Calculated properties

Q: What does HSE06 on r2SCAN+rVV10 geometries give for a free-standing fluorite-type CeO2 (Fm-3m) nanosheet with (110) faces and 8 cation layers (lateral cell dimensions optimized, as-cut areas used, no adsorbates) (remark: this method missed its lab check; the k-mesh can miss a band edge)?
A: The bulk-referenced ionization potential (average of the two surfaces) is 6.13 eV.

Q: What does hybrid DFT (HSE06) give for a single oxygen vacancy flanked by 2 N that substitute for 2 O, near the interface of amorphous Al2O3 on amorphous InGaZnO4 (z = 2.0 Å into amorphous Al2O3, with z = 0 at interface 1) (remark: one site in one model; one charge is only metastable; the glass itself may hold the carrier; includes a wider rearrangement of the stack; this method missed its lab check)?
A: The ε(+1/0) − E_VBM, a-InGaZnO4 is 3.01 eV.

Q: What does LAK ΔSCF on r2SCAN geometries give for a Zn atom (neighbours O at 1.92, 1.99, 2.07 and 2.21 Å; H at 1.68 Å; nearest metal Zn at 2.77 Å; 1.68 Å from the defect) at interstitial H (charge -1; as H on metal; nearest metals Zn at 1.7 Å, In at 1.7 Å, Zn at 2.5 Å, In at 3.1 Å and In at 3.3 Å) in amorphous 5:1:3 indium-gallium-zinc oxide (remark: not checked against measurements; a learned potential made the glass; usually not the lowest form at this charge; without the cell's charged background, about 0.2 eV higher per unit of positive charge)?
A: The core-electron binding energy shift ΔCEBE of Zn 2p from the Zn mean in the defect-free film is -0.33 eV.

Q: What does HSE06 (partly with r2SCAN force constants) + T-matrix and Boltzmann transport give for Cr at the Ga position in wurtzite GaN (q = +1, S = 2/2, without phonon–carrier scattering, orientational average) (remark: the same calculation in r2SCAN missed its lab check on dopants that give free carriers; the defect's scattering is probably a little low; leaves out scattering by the defect's spin or reorientation; the change in the bonds probably reaches beyond the atoms calculated; from a small supercell, whose images affect the defect strongly)?
A: The lattice thermal conductivity at room temperature for a defect concentration of 1 × 10¹⁷ cm⁻³ is 238 W/m·K, the lattice thermal conductivity κL (300 K, 1e18 defects/cm³) is 238 W/m·K, the lattice heat conductivity for 1 × 10¹⁹ defects per cubic centimeter at room temperature is 231 W/m·K, the phonon thermal conductivity at room temperature and a defect density of 1 × 10²⁰ cm⁻³ is 191 W/m·K and the κL at room temperature with 1 × 10²¹ defects/cm³ is 111 W/m·K.

Task: estimate the r2SCAN+rVV10 result for tantalum cluster (n = 3) on a bare alpha-phase Al2O3(0001) substrate (adsorbed without reacting with the surface) (remark: this method missed its lab check).
Answer: energy of the heaped or upright form less the flat-lying form 2.40 eV

Q: What does LC-ωPBE-D3(BJ)/SMD//B3LYP-D4 give for the aqueous cleavage of the Si-O bond of SiH3-OSiH3 (a cluster model of hydrogen silsesquioxane) by water (helped by H3PO4) (3 additional explicit water molecules, 1 M etchant, direct pathway without adduct formation) (remark: this method missed its lab check)?
A: The Gibbs free energy barrier at 25 °C (largest rise from the reactants or any preceding minimum) is 71.3 kJ mol⁻¹ and the log10 of the pseudo-first-order Eyring rate constant per bond in s⁻¹ at 25 °C and 1 mol/L etchant is 0.3.

Experimentally, B2Zr (P6/mmm) has a formation enthalpy of -326.8 kJ/mol (298 K, fluorine bomb calorimetry).
Q: What does optB88-vdW//rev-vdW-DF2 give for AlB2-type B2Zr (remark: not checked against measurements)?
A: The formation energy is -1.01 eV per atom.

Q: What does optB88-vdW//rev-vdW-DF2 give for the reaction SiCl3F* → SiCl3* + F* on Ni-terminated δ-Ni2Si(100) (axes b < a < c) (remark: the same calculation in rev-vdW-DF2 missed its lab check; only an estimate, as no saddle converged)?
A: The activation barrier relative to the adsorbed reactant is 1.03 eV and the apparent activation barrier, referenced to the gas-phase reactant is 0.10 eV.

Q: What does hybrid DFT (HSE06) give for a vacancy of O in HfSiO4 [I41/amd] (charge -1, spin 1/2, about Cs symmetry, nucleus: O with 1 Si at 1.69 Å and 2 Hf at 2.09 to 2.23 Å, 3.94 Å from the atom with the most spin, mean of 2 alike) (remark: this charge is never the stable one; the sign means little, as η is near 1)?
A: The ¹⁷O quadrupole coupling constant is 2.85 MHz and the quadrupolar asymmetry parameter ηQ is 0.99.

Task: estimate the hybrid DFT (HSE06) result for free-standing ML 2H-WS2 containing a same-plane V_SV_S divacancy.
Answer: q at EF = E_VBM + Eg/2 0.00 e, most positive stable charge state 0.00 e and q_min (stable charge states) -1 e

Task: estimate the HSE06 on r2SCAN geometries result for an In atom (bonded to 5 O; to 6 O without the defect; 2.06 Å from the defect) at an O vacancy (charge +2; the missing O was bonded to 3 In; nearest metals In at 2.1 Å, In at 2.1 Å, In at 2.3 Å, In at 3.5 Å and In at 3.6 Å) in amorphous In2O3 (remark: such values missed their lab check, which had only other elements; a learned potential made the glass; includes a lasting rearrangement of the glass).
Answer: C_Q (e²qQ/h) of ¹¹⁵In 234 MHz

Task: estimate the CCSD(T)//ωB97X-D3(BJ) result for the gas-phase reaction of Sn(OAc) with a free electron to produce Sn and the OAc⁻ anion (remark: not checked against measurements; an atom's spin-orbit lowering may be too small).
Answer: 0 K thermochemical limit for the reaction 0.84 eV